Computed values

[r2SCAN+D3(BJ)] rhombohedral MgTe [R-3m], under uniaxial strain of -3% in the [11-20] direction: minimum optical phonon frequency ω_min at the Γ point (imaginary modes negative) = 62.69 cm-1, κl,avg (300 K) = 6.967 W/m-K, κL perpendicular to c at 300 K = 9.667 W/m-K, c-axis phonon thermal conductivity κph at T = 300 K = 1.568 W/m-K, average lattice thermal conductivity of the isotopically pure crystal at 300 K = 7.165 W/m-K
[r2SCAN+rVV10] hexagonal NaSnAs [P6_3mc]: ΔHf = -0.4 eV atom⁻¹
[DFT-PBEsol] Cs2Rb6Te3Se [Fmm2]: average electronic part of the relative permittivity = 3.549, polarization-averaged long-wavelength refractive index = 1.884
[DFT-PBEsol] orthorhombic Fe3Ni3Ga2 [Fmmm] (remark: doubtful: it relaxed to a cell whose proportions differ from the given one's by over 8%): bulk modulus B0 = 194 GPa
[DFT-PBEsol] tetragonal MoFe2AlN [P4/mmm]: minimum optical phonon frequency ω_min at the Γ point (imaginary modes negative) = 113.8 cm-1
[DFT-r2SCAN] monoclinic YBi3O2S4 [Cm]: average volume per atom = 21 A^3/atom
[PET-OMAD-S (machine-learned potential)] rhombohedral Sb [R-3m], +3% biaxial strain in the (10-10) plane, other dimensions held: energy relative to the unstrained structure = 14.19 meV/atom, mean in-plane stress (negative in compression) = 2.320 GPa
[WC] rhombohedral Nb2AlC [R3m] (remark: doubtful: it includes the strain energy of another functional's geometry): ΔHf = -0.6 eV atom⁻¹
[DFT-r2SCAN] trigonal ordered Cd0.75Hg0.25Se0.5Te0.5 [P3m1] (remark: without LO-TO splitting): highest Γ-point phonon frequency = 184 cm-1
[PET-OMAD-S (machine-learned potential)] tetragonal ordered Zr4Zn0.5Cd0.5Ga [P422]: transverse acoustic velocity vT in polycrystalline form = 2.252 km/s, elastic Debye temperature θD = 276.5 K
[PBEsol+D3] tetragonal Li2AuH5 [I4mm]: ΔHf = -0.2 eV atom⁻¹
[PET-OMat-S (machine-learned potential)] tetragonal SrNi2In2 [I4/mmm]: elastic constant C44 = 30.06 GPa, Poisson's ratio from the Hill-averaged bulk and shear moduli = 0.328, longitudinal sound velocity vl (polycrystalline) = 3.861 km/s, transverse acoustic velocity vT in polycrystalline form = 1.954 km/s, elastic Debye temperature θD = 235.5 K
[WC] rhombohedral LaPd2Au [R-3m] (remark: doubtful: it includes the strain energy of another functional's geometry): ΔHf = -0.7 eV atom⁻¹
[SevenNet-l3i5 (machine-learned potential)] tetragonal CrMoNi8 [P4/m]: bulk modulus B0 = 221 GPa
[PET-MAD-S 1.6+D3(BJ) (machine-learned potential)] beta-V2O5, under uniaxial strain of +1.2% in the [100] direction: average volume per atom = 11 A^3/atom; vs experimental value: unstrained V2O5 (Pmmn): volume 12.80 Å³/atom (292 K, diffraction)
[DFT-PBEsol] anatase TiO2 [I41/amd], +1.5% shear strain between [100] and [001] (remark: doubtful): κl,avg (300 K) = 8.736 W/m-K, c-axis phonon thermal conductivity κph at T = 300 K = 5.106 W/m-K, average lattice thermal conductivity of the isotopically pure crystal at 300 K = 8.762 W/m-K; vs experimental value: TiO2 (I41/amd): thermal conductivity 4.3 W/(m K) (film, 345 nm, along c, 295 K, time-domain thermoreflectance); TiO2 (anatase, I41/amd): thermal conductivity 5.7 W/(m K) (300 nm polycrystalline sputtered film, through-thickness, electrical conductivity below 3 S/m, pulsed light heating thermoreflectance)
[PET-OMat-S (machine-learned potential)] monoclinic CaMg3Se4 [Cm], P = 1 GPa: average volume per atom = 26 A^3/atom
[PET-OMat-S+D3(BJ) (machine-learned potential)] cubic K2HgTe [Fm-3m] (remark: without LO-TO splitting): highest Γ-point phonon frequency = 121 cm-1
[DFT-r2SCAN] hexagonal ScHf3Nb2 [P-62m]: average volume per atom = 21 A^3/atom
[DFT-r2SCAN] RaS2 [C2/c], +1.6% biaxial strain in the (001) plane, other dimensions held (remark: without LO-TO splitting): highest Γ-point phonon frequency = 470 cm-1
[PET-OMAD-S (machine-learned potential)] orthorhombic CaAl2S4 [Cccm]: elastic Debye temperature θD = 373.6 K
[DFT-HSE06] LaIn2HgSi [I4mm]: density of states within about 0.2 eV of the Fermi energy = 0.315 states/eV per atom
[HSE03+SOC] CaLaZnCu [P3m1]: calculated band gap = 0.0 eV
[DFT-PBEsol] Sr4OSe3 [P4/mmm]: average volume per atom = 27 A^3/atom